{"formula": "Cd4YPO4", "sg": "P4/mmm", "case": "(001)-plane biaxial strain: +0.8%", "xc": "GGA-PBE", "a-axis lattice constant [angstrom]": 4.695, "lattice parameter c [angstrom]": 7.761, "theoretical density [g/cm3]": 6.149, "average nearest-neighbor distance ⟨dNN⟩ [angstrom]": 2.336, "shortest O–neighbor distance in the first coordination shell [angstrom]": 2.230, "d_max from O to its first coordination shell [angstrom]": 2.349}
{"formula": "Ni2Ag3Cu2Ga", "sg": "Pmmm", "xc": "GGA-PBE", "a-axis lattice constant [angstrom]": 3.824, "lattice constant b [angstrom]": 4.055, "lattice parameter c [angstrom]": 7.317, "theoretical density [g/cm3]": 9.335, "average nearest-neighbor distance ⟨dNN⟩ [angstrom]": 2.621}
{"formula": "Fe2RuPd2Ni3", "sg": "Pmm2", "case": "+0.75% biaxial strain in the (010) plane", "xc": "GGA-PBE", "a-axis lattice constant [angstrom]": 3.756, "lattice constant b [angstrom]": 3.776, "lattice parameter c [angstrom]": 7.257, "theoretical density [g/cm3]": 9.707, "average nearest-neighbor distance ⟨dNN⟩ [angstrom]": 2.553, "shortest Ni–neighbor distance in the first coordination shell [angstrom]": 2.495}
{"formula": "In2Ni4MnSc", "sg": "R-3m", "xc": "GGA-PBE", "a-axis lattice constant [angstrom]": 4.366, "lattice parameter c [angstrom]": 21.40, "theoretical density [g/cm3]": 7.957, "average nearest-neighbor distance ⟨dNN⟩ [angstrom]": 2.617, "shortest Ni–neighbor distance in the first coordination shell [angstrom]": 2.594, "d_max from Ni to its first coordination shell [angstrom]": 3.184}
{"formula": "WIn8SSe6", "sg": "P3m1", "xc": "r²SCAN+rVV10", "a-axis lattice constant [angstrom]": 3.969, "lattice parameter c [angstrom]": 32.80, "theoretical density [g/cm3]": 5.967, "average nearest-neighbor distance ⟨dNN⟩ [angstrom]": 2.621, "shortest Se–neighbor distance in the first coordination shell [angstrom]": 2.464, "d_max from Se to its first coordination shell [angstrom]": 2.638}
{"formula": "WVZr2S8", "case": "two-dimensional (2D) nanosheet", "xc": "GGA-PBEsol", "remark": "not the ground state", "a-axis lattice constant [angstrom]": 6.795, "lattice constant b [angstrom]": 11.81, "average nearest-neighbor distance ⟨dNN⟩ [angstrom]": 2.421, "thickness d from the bottommost to the topmost atom [angstrom]": 3.060}
{"formula": "Ni6BSi2", "sg": "P-62m", "xc": "GGA-PBEsol", "a-axis lattice constant [angstrom]": 6.078, "lattice parameter c [angstrom]": 2.805, "theoretical density [g/cm3]": 7.758, "average nearest-neighbor distance ⟨dNN⟩ [angstrom]": 2.212, "shortest Ni–neighbor distance in the first coordination shell [angstrom]": 2.048, "d_max from Ni to its first coordination shell [angstrom]": 2.805, "observed": "a = 6.105, c = 2.875 Å (Fe2P type (C22))"}
{"formula": "NaCr3F10", "sg": "Fdd2", "xc": "PBE+U", "a-axis lattice constant [angstrom]": 13.01, "lattice constant b [angstrom]": 15.83, "lattice parameter c [angstrom]": 7.498}
{"formula": "Ga2Al2SiO8", "sg": "C2/m", "case": "+1.6% strain applied along the [100] axis", "xc": "GGA-PBEsol", "a-axis lattice constant [angstrom]": 12.19, "lattice constant b [angstrom]": 2.885, "lattice parameter c [angstrom]": 9.188, "theoretical density [g/cm3]": 4.455, "average nearest-neighbor distance ⟨dNN⟩ [angstrom]": 1.817, "shortest Al–neighbor distance in the first coordination shell [angstrom]": 1.853}
{"formula": "Sb", "sg": "Cmce", "case": "at 2 GPa", "xc": "PBE+D3(BJ)", "a-axis lattice constant [angstrom]": 4.303, "lattice constant b [angstrom]": 11.75, "lattice parameter c [angstrom]": 4.436, "theoretical density [g/cm3]": 7.212, "average nearest-neighbor distance ⟨dNN⟩ [angstrom]": 2.873, "avg. NN distance at the Sb site (3 neighbors) [angstrom]": 2.902, "observed": "Sb (Cmce): a = 4.3, c = 4.7 Å (film, 2.1 nm, LEED, on the paper's own axes); Sb (α, R-3m) at ambient pressure: density = 6.68 g/cm³"}
{"formula": "BaMg2Pb2", "sg": "P4/nmm", "xc": "GGA-PBEsol", "a-axis lattice constant [angstrom]": 4.935, "lattice parameter c [angstrom]": 12.22, "theoretical density [g/cm3]": 6.699, "average nearest-neighbor distance ⟨dNN⟩ [angstrom]": 3.065, "shortest Ba–neighbor distance in the first coordination shell [angstrom]": 3.756, "d_max from Ba to its first coordination shell [angstrom]": 3.941, "observed": "a = 5, c = 12.11 Å (diffraction), density = 6.5 g/cm³ (CaBe2Ge2 type, measured density)"}
{"formula": "Al2CTe", "sg": "R3m", "xc": "GGA-PBEsol", "a-axis lattice constant [angstrom]": 3.624, "lattice parameter c [angstrom]": 19.99, "theoretical density [g/cm3]": 4.240, "average nearest-neighbor distance ⟨dNN⟩ [angstrom]": 2.142, "shortest Al–neighbor distance in the first coordination shell [angstrom]": 1.934, "d_max from Al to its first coordination shell [angstrom]": 2.110}
{"formula": "SnHfSiO6", "sg": "P2", "case": "+2% uniaxial strain along [010]", "xc": "GGA-PBEsol", "a-axis lattice constant [angstrom]": 5.544, "lattice constant b [angstrom]": 6.436, "lattice parameter c [angstrom]": 5.671, "theoretical density [g/cm3]": 3.883, "average nearest-neighbor distance ⟨dNN⟩ [angstrom]": 1.762, "shortest Si–neighbor distance in the first coordination shell [angstrom]": 1.627}
{"formula": "In3SbP2", "sg": "I-4m2", "xc": "GGA-PBE", "a-axis lattice constant [angstrom]": 4.396, "lattice parameter c [angstrom]": 18.40, "theoretical density [g/cm3]": 4.933, "average nearest-neighbor distance ⟨dNN⟩ [angstrom]": 2.651, "shortest P–neighbor distance in the first coordination shell [angstrom]": 2.617, "d_max from P to its first coordination shell [angstrom]": 2.620}
{"formula": "Hg4SnGeSe8", "sg": "C2", "case": "+2.4% uniaxial strain along [010]", "xc": "GGA-PBE", "a-axis lattice constant [angstrom]": 8.250, "lattice constant b [angstrom]": 12.13, "lattice parameter c [angstrom]": 8.253, "theoretical density [g/cm3]": 6.535, "average nearest-neighbor distance ⟨dNN⟩ [angstrom]": 2.564, "shortest Sn–neighbor distance in the first coordination shell [angstrom]": 2.584}
{"formula": "NiAs-type MoN", "sg": "P63/mmc", "case": "+0.8% biaxial strain in the (11-20) plane", "xc": "GGA-PBEsol", "a-axis lattice constant [angstrom]": 2.844, "lattice parameter c [angstrom]": 5.691, "theoretical density [g/cm3]": 9.225, "average nearest-neighbor distance ⟨dNN⟩ [angstrom]": 2.167, "shortest N–neighbor distance in the first coordination shell [angstrom]": 2.167, "d_max from N to its first coordination shell [angstrom]": 2.170, "observed": "unstrained MoN (phase not stated): density = 9180 kg/m³, or 9.18 g/cm³"}
{"formula": "InGa3Al2N6", "sg": "Cm", "case": "-1.5% biaxial strain in the (010) plane", "xc": "GGA-PBEsol", "a-axis lattice constant [angstrom]": 16.52, "lattice constant b [angstrom]": 3.242, "lattice parameter c [angstrom]": 5.128, "theoretical density [g/cm3]": 5.585, "average nearest-neighbor distance ⟨dNN⟩ [angstrom]": 1.913, "shortest Ga–neighbor distance in the first coordination shell [angstrom]": 1.904}
{"formula": "Eu2Si5N8", "sg": "Pmn21", "xc": "PBE+U", "a-axis lattice constant [angstrom]": 5.744, "lattice constant b [angstrom]": 6.877, "lattice parameter c [angstrom]": 9.395, "observed": "a = 5.713, b = 6.819, c = 9.337 Å (powder X-ray diffraction, on the paper's own axes)"}
{"formula": "FeCuBaYO5", "sg": "P4mm", "xc": "DFT-LDA", "a-axis lattice constant [angstrom]": 3.818, "lattice parameter c [angstrom]": 7.361, "theoretical density [g/cm3]": 6.586, "average nearest-neighbor distance ⟨dNN⟩ [angstrom]": 2.039, "shortest Fe–neighbor distance in the first coordination shell [angstrom]": 1.834, "d_max from Fe to its first coordination shell [angstrom]": 1.937, "observed": "a = 3.871, c = 7.663 Å (powder XRD)"}
{"formula": "CoNiAu2Sn4", "sg": "P2/m", "case": "+3% biaxial strain in the (100) plane", "xc": "r²SCAN", "a-axis lattice constant [angstrom]": 5.196, "lattice constant b [angstrom]": 4.245, "lattice parameter c [angstrom]": 7.333, "theoretical density [g/cm3]": 10.13, "average nearest-neighbor distance ⟨dNN⟩ [angstrom]": 2.626, "shortest Au–neighbor distance in the first coordination shell [angstrom]": 2.598}
{"formula": "Sn3CaSr2O9", "sg": "P4/mmm", "case": "at 4.5 GPa", "xc": "r²SCAN", "a-axis lattice constant [angstrom]": 4.019, "lattice parameter c [angstrom]": 12.05, "theoretical density [g/cm3]": 6.103, "average nearest-neighbor distance ⟨dNN⟩ [angstrom]": 2.171}
{"formula": "half-Heusler BiPdY", "xc": "GGA-PBE", "a-axis lattice constant [angstrom]": 6.721, "theoretical density [g/cm3]": 8.845, "average nearest-neighbor distance ⟨dNN⟩ [angstrom]": 2.910, "shortest Bi–neighbor distance in the first coordination shell [angstrom]": 2.910, "d_max from Bi to its first coordination shell [angstrom]": 2.910, "observed": "a = 6.63 Å (half-Heusler (MgAgAs type), single crystal, X-ray diffraction)"}
{"formula": "Cs4HgCdTe2", "sg": "R-3m", "case": "+1% biaxial strain in the (0001) plane", "xc": "GGA-PBE", "a-axis lattice constant [angstrom]": 6.523, "lattice parameter c [angstrom]": 31.49, "theoretical density [g/cm3]": 4.721, "average nearest-neighbor distance ⟨dNN⟩ [angstrom]": 3.930, "shortest Hg–neighbor distance in the first coordination shell [angstrom]": 3.925, "d_max from Hg to its first coordination shell [angstrom]": 3.984}
{"formula": "beta-NaFeO2-type MgSiN2", "case": "+2% strain applied along the [100] axis", "xc": "GGA-PBE", "a-axis lattice constant [angstrom]": 5.415, "lattice constant b [angstrom]": 6.441, "lattice parameter c [angstrom]": 5.018, "theoretical density [g/cm3]": 3.051, "average nearest-neighbor distance ⟨dNN⟩ [angstrom]": 1.839, "shortest Mg–neighbor distance in the first coordination shell [angstrom]": 2.085, "observed": "MgSiN2 (Pna21): a = 5.282, b = 6.459, c = 4.986 Å (293 K, powder XRD, on the paper's own axes); unstrained MgSiN2 (Pna21): density = 3.12 g/cm³ (X-ray density, X-ray powder diffraction)"}
{"formula": "InB3N3As", "sg": "Pmm2", "case": "at 1 GPa", "xc": "PBE+D3(BJ)", "a-axis lattice constant [angstrom]": 2.607, "lattice constant b [angstrom]": 6.517, "lattice parameter c [angstrom]": 8.201, "theoretical density [g/cm3]": 3.148, "average nearest-neighbor distance ⟨dNN⟩ [angstrom]": 1.553, "shortest In–neighbor distance in the first coordination shell [angstrom]": 2.213}
{"formula": "TiNbRu2", "sg": "Pmma", "case": "-1% biaxial strain in the (001) plane", "xc": "GGA-PBE", "a-axis lattice constant [angstrom]": 4.378, "lattice constant b [angstrom]": 3.049, "lattice parameter c [angstrom]": 9.066, "theoretical density [g/cm3]": 9.410, "average nearest-neighbor distance ⟨dNN⟩ [angstrom]": 2.641, "shortest Ru–neighbor distance in the first coordination shell [angstrom]": 2.618}
{"formula": "AuInSb2", "sg": "P3m1", "xc": "GGA-PBEsol", "a-axis lattice constant [angstrom]": 4.272, "lattice parameter c [angstrom]": 7.804, "theoretical density [g/cm3]": 7.476, "average nearest-neighbor distance ⟨dNN⟩ [angstrom]": 2.693}
{"formula": "GeSi9C2", "sg": "P3m1", "case": "(0001)-plane biaxial strain: +1.5%", "xc": "GGA-PBE", "a-axis lattice constant [angstrom]": 3.703, "lattice parameter c [angstrom]": 18.22, "theoretical density [g/cm3]": 2.681, "average nearest-neighbor distance ⟨dNN⟩ [angstrom]": 2.176, "shortest Ge–neighbor distance in the first coordination shell [angstrom]": 2.346, "d_max from Ge to its first coordination shell [angstrom]": 2.413}
{"formula": "TiZr6HfN8", "sg": "P2/m", "case": "+1.5% strain applied along the [010] axis", "xc": "r²SCAN", "a-axis lattice constant [angstrom]": 5.543, "lattice constant b [angstrom]": 3.256, "lattice parameter c [angstrom]": 10.60, "theoretical density [g/cm3]": 7.798, "average nearest-neighbor distance ⟨dNN⟩ [angstrom]": 2.253, "shortest N–neighbor distance in the first coordination shell [angstrom]": 2.220}
{"formula": "Ga2PbO4", "sg": "Cc", "case": "(001)-plane biaxial strain: +0.75%", "xc": "GGA-PBE", "a-axis lattice constant [angstrom]": 5.382, "lattice constant b [angstrom]": 9.601, "lattice parameter c [angstrom]": 8.685, "theoretical density [g/cm3]": 6.077, "average nearest-neighbor distance ⟨dNN⟩ [angstrom]": 1.929, "shortest Pb–neighbor distance in the first coordination shell [angstrom]": 2.306}
{"formula": "AlGaIn2N4", "sg": "Cm", "xc": "GGA-PBEsol", "a-axis lattice constant [angstrom]": 11.14, "lattice constant b [angstrom]": 3.326, "lattice parameter c [angstrom]": 5.759, "theoretical density [g/cm3]": 6.041, "average nearest-neighbor distance ⟨dNN⟩ [angstrom]": 1.963}
{"formula": "Mn2CaSb2", "sg": "P-3m1", "case": "(0001)-plane biaxial strain: -2.4%", "xc": "GGA-PBEsol", "a-axis lattice constant [angstrom]": 4.251, "lattice parameter c [angstrom]": 7.534, "theoretical density [g/cm3]": 5.541, "average nearest-neighbor distance ⟨dNN⟩ [angstrom]": 2.694, "shortest Sb–neighbor distance in the first coordination shell [angstrom]": 2.584, "d_max from Sb to its first coordination shell [angstrom]": 2.672, "observed": "unstrained Mn2CaSb2 (P-3m1): a = 4.536, c = 7.493 Å (single crystal, single-crystal XRD)"}